Computed values

Cs12Pb11GaBr24Cl12 (Cm) was studied in HSEsol, where its cell volume per atom equals 35.8 Å³/atom.

Within r²SCAN, cubic Cu₆₃Sb (Fm3̄m) is found to have a cell volume per atom of 11.6 Å³/atom.

orthorhombic Pt₃Ta (Pmmn) was studied in r2SCAN+rVV10, where its cell volume per atom equals 15.4 Å³/atom. In the lab, it shows a volume of 15.39 Å³/atom (diffraction).

monoclinic B₂MgO₆Sr₂ (C2/m) was studied in r2SCAN+rVV10, where its cell volume per atom equals 11.2 Å³/atom. Measurements on it find a volume of 11.35 Å³/atom (113 K, diffraction).

Within r²SCAN, cubic InOY₃ (Pm3̄m) is found to have a cell volume per atom of 21.7 Å³/atom.

YCI (C2/m) was studied in r2SCAN+rVV10, where its cell volume per atom equals 24.6 Å³/atom. When it is measured, the volume is 24.03 Å³/atom (diffraction).

Within r²SCAN, MgAl2GeN4 (I-42m) is found to have a cell volume per atom of 11.0 Å³/atom.

Within r²SCAN, tetragonal BeCo₂Si (P4/mmm) is found to have a cell volume per atom of 9.4 Å³/atom.

Within r²SCAN, LaSn (Cmcm) (no spin) is found to have a cell volume per atom of 32.3 Å³/atom.

Within r2SCAN+rVV10, Ti3Cd3O (Fd-3m) is found to have a cell volume per atom of 16.0 Å³/atom.

tetragonal MoW₇ (P4/mmm) was studied in r²SCAN, where its cell volume per atom equals 15.9 Å³/atom.

Within r2SCAN+rVV10, tetragonal AgAsCu₂Se₄ (I4̄2m) is found to have a cell volume per atom of 22.4 Å³/atom.

Within r²SCAN, cubic AgLa₄Ru (F4̄3m) is found to have a cell volume per atom of 29.1 Å³/atom.

monoclinic Ca₈CoMn₈O₃₂Si₇ (Cm) was studied in r2SCAN+U, where its cell volume per atom equals 12.8 Å³/atom.

Co3CuN (Pm-3m) was studied in r²SCAN, where its cell volume per atom equals 10.3 Å³/atom.

monoclinic Ag₂HgS₃SeSn (Pc) was studied in HSE06, where its cell volume per atom equals 25.8 Å³/atom.

Within r²SCAN, zircon-type praseodymium orthovanadate is found to have a cell volume per atom of 14.8 Å³/atom.

orthorhombic NbRh₂ (Cmmm) was studied in r²SCAN, where its cell volume per atom equals 14.9 Å³/atom.

orthorhombic gadolinium nickelate (GdNiO₃) (Pnma) was studied in r²SCAN, where its cell volume per atom equals 10.7 Å³/atom.

Within r2SCAN+rVV10, GaTeI (Pnnm) is found to have a cell volume per atom of 34.7 Å³/atom.

tetragonal DyHg₂Sn (P4/mmm) was studied in r²SCAN, where its cell volume per atom equals 23.8 Å³/atom.

Within r²SCAN, hexagonal Pd₂Pt₃Sr (P6/mmm) is found to have a cell volume per atom of 18.5 Å³/atom.

monoclinic HfOZr₄ (C2/c) was studied in r2SCAN+rVV10, where its cell volume per atom equals 19.6 Å³/atom.

Within r²SCAN, tetragonal AlY₂Zn₇ (P4̄m2) is found to have a cell volume per atom of 17.8 Å³/atom.

Within r2SCAN+rVV10, smithsonite (zinc carbonate) is found to have a cell volume per atom of 9.2 Å³/atom. As measured, ZnCO3 (R-3c) has a volume of 9.39 Å³/atom (diffraction).

Within r2SCAN+rVV10, tetragonal Ag₃Mg₂ (I4/mmm) is found to have a cell volume per atom of 17.6 Å³/atom.

Within r²SCAN, rhombohedral tantalum trialuminide (TaAl₃) (R3̄m) is found to have a cell volume per atom of 16.7 Å³/atom. In the lab, TaAl3 (I4/mmm) shows a volume of 15.75 Å³/atom (293 K, diffraction).

Lu16Bi15AuO48 (R3) was studied in r²SCAN, where its cell volume per atom equals 15.0 Å³/atom.

orthorhombic Na₂NiO₂ (Cmc2₁) was studied in r2SCAN+U, where its cell volume per atom equals 11.6 Å³/atom. As measured, it has a volume of 11.84 Å³/atom (diffraction).

Within r²SCAN, Aurivillius-phase strontium bismuth titanate (Cmc2₁) is found to have a cell volume per atom of 12.8 Å³/atom.

Within r²SCAN, tetragonal Ge₄La₂Mn₃Zn (P4̄m2) is found to have a cell volume per atom of 19.7 Å³/atom.

Fe53Au (R32) was studied in r²SCAN, where its cell volume per atom equals 12.3 Å³/atom.